Task: estimate the DFT-r2SCAN result for CrSi2 (P6422) (+1.2% uniaxial strain along [0001]).
Answer: CBM effective mass 0.88 m_0
Experimentally, unstrained CrSi2 (C40, P6222) has an electron mass of 7 m_e (density-of-states, approximate).

Task: estimate the MACE-MPA-0 (machine-learned potential) result for hexagonal Hf$_3$P$_2$S$_3$ (P$\bar{6}$2m) (+0.5% biaxial strain in the (0001) plane).
Answer: volume 19 Å3/atom

Task: estimate the PBE0 result for wurtzite HgS.
Answer: calculated direct band gap 1.082 eV
Measurements on HgS (P3221) find a band gap of 2.0 eV.

Q: What does DFT-PBE give for tetragonal Sc$_2$SrSi$_2$ (P4mm) (remark: doubtful)?
A: The CBM effective mass is 2.32 m_0.

Q: What does PW91 give for cubic AlRu$_2$Nb (Fm$\bar{3}$m)?
A: The density of states within about 0.2 eV of the Fermi energy is 0.072 states/eV per atom.

Q: What does DFT-PBEsol give for a two-dimensional (2D) nanosheet of ZrTe$_2$ (-0.75% biaxial strain in its plane)?
A: The density of states within about 0.2 eV of the Fermi energy is 0.352 states/eV per atom, the strain-induced change in total energy is 0.988 meV/atom and the avg. in-plane σ$_{2D}$ (tension > 0) is -0.499 N/m.

Q: What does DFT-PBE give for tetragonal In$_4$CdCo (I4/mcm)?
A: The calculated E$_g$ sampled on the k-grid (possibly larger than the full-zone gap, set to 0 when less than 0.1 eV) is 0.00 eV.

Q: What does LAK give for In4P2AsSb (R3m) (-0.8% biaxial strain in the (0001) plane)?
A: The calculated energy band gap is 0.0 eV.

Task: estimate the DFT-PBEsol result for rhombohedral ordered Sn$_{0.5}$Ge$_{0.5}$ (R3m) (+2% biaxial strain in the (0001) plane).
Answer: density of states within about 0.2 eV of the Fermi energy 0.175 states/eV per atom and average of the two in-plane principal stresses (tension taken as positive) 1.797 GPa

Q: What does DFT (LDA) give for a two-dimensional (2D) nanosheet of ordered PbS$_{0.5}$Se$_{0.5}$ (+1% uniaxial strain in its plane, at right angles to a shortest lattice vector)?
A: The calculated direct band gap is 1.386 eV.

Task: estimate the DFT-r2SCAN result for hexagonal NbVC$_2$ (P$\bar{6}$m2) (at 5 GPa) (remark: doubtful: the cells may be in different spin or electronic states, so their differences needn't come from the stated change).
Answer: density of states within about 0.2 eV of the Fermi energy 0.539 states/eV per atom, average v$_F$ 3.384 10⁵ m/s, spin polarisation near the Fermi level 17.05 % and maximum spin magnetic moment on a single atom 0.774 Bohr magnetons

Task: estimate the SevenNet-l3i5 (machine-learned potential) result for monoclinic Sc$_4$Y$_3$N$_7$ (Cm) (-1% biaxial strain in the (001) plane).
Answer: volume 13 Å3/atom

Q: What does rev-vdW-DF2 give for monoclinic ordered MoS$_{0.25}$Se$_{0.25}$Te$_{1.5}$ (Pm) (remark: doubtful)?
A: The orientationally averaged effective hole mass (harmonic average) is 2.123 m_0.

Q: What does PBE+D3(BJ) give for In5NP3As (P1) (Cm order)?
A: The volume is 24 Å3/atom.

Q: What does DFT-PBEsol give for orthorhombic ordered Ta$_{0.25}$Nb$_{0.75}$C (Pmmm)?
A: The density of states within about 0.2 eV of the Fermi energy is 0.340 states/eV per atom.

Q: What does r2SCAN+SOC give for cubic Sr$_3$PBi (Pm$\bar{3}$m)?
A: The compression modulus is 32 GPa.